First-principles data

Task: estimate the r²SCAN result for AgCuS [Cmcm] (-2.4% uniaxial strain along [100]).
Answer: d_max from Cu to its first coordination shell 2.257 Å and mean transverse normal strain 1.111 %

Q: What does LDA give for ZrMo₂N₃ [P6₃22, #182] (-1.2% isotropic strain within the (112̄0) plane)?
A: The lattice constant c is 5.636 Å, the mass per unit volume is 8.803 g/cm³, the mean nearest-neighbour distance is 2.162 Å, the minimum first-shell distance around Mo is 2.143 Å, the d_max from Mo to its first coordination shell is 2.214 Å and the out-of-plane strain normal to (112̄0) is 1.208 %.

Q: What does GGA-PBEsol give for InWAs3 [R-3c] (on the lattice of LaWAs3)?
A: The mean nearest-neighbour distance is 2.603 Å and the average nearest-neighbor distance at the 11-coordinate In site is 3.246 Å.

Task: estimate the GGA-PBEsol result for LuNi₂Si₂ [I4/mmm, #139] (-3% isotropic strain within the (001) plane).
Answer: electronic density of states near the Fermi level (within about 0.2 eV) 0.723 states/eV per atom, energy relative to the unstrained structure 16.52 meV per atom and average in-plane stress (σxx + σyy)/2 (tensile > 0) -6.294 GPa

Task: estimate the r²SCAN result for sodium lanthanum titanate [I4̄2m, #121] (remark: doubtful).
Answer: direction-averaged hole mass mh (harmonic mean) 1.957 m_e

Task: estimate the PET-OMat-S (machine-learned potential) result for Sn₅ZnSSe₅ [Pm, #6].
Answer: modulus of rigidity (Hill average) 9.18 GPa, Young's modulus E in the Hill approximation 23.64 GPa, Poisson's ratio νH in the Hill approximation 0.287, polycrystalline P-wave velocity 2.457 km/s, speed of sound (shear waves, polycrystal) 1.342 km/s and θD from elastic constants 144.3 K

Q: What does GGA-PBEsol give for SrFe₂ZrO₆ [P4/mmm, #123] (P = 12 GPa)?
A: The dilatation ΔV/V is -5.731 %.

Q: What does SevenNet-0 (machine-learned potential) give for IrCuAl2 [P63mc] (-2.4% uniaxial strain along [1-100])?
A: The V/N is 14.6 Å3/atom.

Q: What does r2SCAN+rVV10 give for CaMnSe₂ [I4₁/amd, #141]?
A: The magnetic moment is 0.00 μB/atom.

Task: estimate the SevenNet-0 (machine-learned potential) result for Ge2ZrHfO6 [Pmm2].
Answer: E_form -2.32 eV atom⁻¹

Q: What does SevenNet-l3i5+D3(BJ) (machine-learned potential) give for SiGeP₂O [P2₁, #4] (+0.5% isotropic strain within the (010) plane)?
A: The V/N is 16.7 Å3/atom.

Task: estimate the PBE+D3 result for rock-salt NaCl [Fm-3m] (-1.5% uniaxial strain along [111]).
Answer: V/N 22.5 Å3/atom
In the lab, unstrained NaCl (Fm-3m) shows a volume of 21.99 Å³/atom (293 K, diffraction).

Q: What does r2SCAN+D3(BJ) give for MgZnSn₂O₆ [R3, #146] (-0.75% isotropic strain within the (0001) plane)?
A: The calculated min. direct gap is 2.819 eV.

Q: What does CHGNet 0.3.0 (machine-learned potential) give for MnCoSn2O6 [R3] (+3% biaxial strain in the (0001) plane) (remark: not the ground state)?
A: The V/N is 12.3 Å3/atom.

Task: estimate the GGA-PBE result for Ta₆NbNi₆C₈ [P6/m, #175].
Answer: E_form 0.04 eV atom⁻¹

Task: estimate the GGA-PBEsol result for GeSi₅ [I4̄m2, #119].
Answer: frequency of the lowest Γ-point optical mode (negative values denote imaginary frequencies) 106.4 cm⁻¹

Q: What does PET-OMat-S (machine-learned potential) give for MnRuPtGa [F4̄3m, #216]?
A: The K0 is 185 GPa.

Q: What does GGA-PBE give for fcc nickel?
A: The magnetic moment is 0.62 μB/atom.
As measured, it has a saturation moment per atom of 0.6 μB (bulk value).

Task: estimate the GGA-PBEsol result for 3C-SiC [F-43m].
Answer: Poisson's ratio νH in the Hill approximation 0.172, theoretical Vickers hardness (Hv, empirical model) 27.99 GPa, polycrystalline P-wave velocity 12.07 km/s, speed of sound (shear waves, polycrystal) 7.592 km/s and θD from elastic constants 1142 K
Experiment gives SiC (F-43m) a Poisson's ratio of 0.14 (3C (β)), a microindentation hardness of 2500 kgf/mm² (β, cubic), a longitudinal speed of sound of 11.2 km/s (cubic) and a Debye temperature of 1200 K (3C, 300 K). Experiment gives SiC (phase not stated) a transverse speed of sound of 7700 m/s (ceramic, hot-pressed).

Q: What does MACE-MPA-0 (machine-learned potential) give for Ti₃Nb₃Al₂C₄ [P3̄m1, #164] (+2% isotropic strain within the (0001) plane)?
A: The V/N is 13.5 Å3/atom.

Q: What does GGA-PBE give for Cd₅ZnO₆ [P2/m, #10] (remark: doubtful)?
A: The electronic density of states near the Fermi level (within about 0.4 eV) is 0.044 states/eV per atom.

Q: What does PET-OMat-S (machine-learned potential) give for rock-salt lead monoselenide [Fm3̄m, #225] (-1.6% isotropic strain within the (001) plane)?
A: The frequency of the lowest Γ-point optical mode (negative values denote imaginary frequencies) is 22.66 cm⁻¹.

Task: estimate the PBE+U result for Cs₂Cu₃MnO₄ [Ibam, #72].
Answer: V/N 17.5 Å3/atom

Task: estimate the PET-OMat-S (machine-learned potential) result for LaRuFe₂O₆ [R3, #146].
Answer: V/N 12.0 Å3/atom

Task: estimate the GGA-PBEsol result for BaAuInAs2 [P3m1] (+3% uniaxial strain along [0001], other dimensions held).
Answer: frequency of the lowest Γ-point optical mode (negative values denote imaginary frequencies) 38.25 cm⁻¹

Task: estimate the r²SCAN result for Sn₂CGe [P4̄m2, #115].
Answer: C33 130.2 GPa, C44 58.90 GPa, Poisson's ratio νH in the Hill approximation 0.256, theoretical Vickers hardness (Hv, empirical model) 7.045 GPa, polycrystalline P-wave velocity 4.827 km/s and speed of sound (shear waves, polycrystal) 2.763 km/s

Q: What does GGA-PBE give for InGaNAs [R3m, #160]?
A: The frequency of the lowest Γ-point optical mode (negative values denote imaginary frequencies) is 69.65 cm⁻¹.

Q: What does GGA-PBEsol give for ordered Ge₁.₅Si₁.₅N₄ [P3, #143] (+3% biaxial strain in (112̄0), no Poisson relaxation)?
A: The me* is 0.35 m_e.

Task: estimate the GGA-PBEsol result for CuPt-ordered InP₀.₅As₀.₅.
Answer: E_form -0.19 eV atom⁻¹

Q: What does GGA-PBEsol give for Sr₂TiRuO₆ [P4/mmm, #123] (-3% uniaxial strain parallel to [100])?
A: The calculated energy band gap is 0.00 eV.

Q: What does GGA-PBE give for L1₀-ordered AuAg (+1% biaxial strain in (100), no Poisson relaxation)?
A: The electronic density of states near the Fermi level (within about 0.2 eV) is 0.251 states/eV per atom, the Fermi velocity averaged over the Fermi surface is 11.36 10⁵ m/s, the energy relative to the unstrained structure is 2.729 meV per atom and the average in-plane stress (σxx + σyy)/2 (tensile > 0) is 2.430 GPa.

Task: estimate the r²SCAN result for YScBN₃ [C2/m, #12].
Answer: E_form -1.44 eV atom⁻¹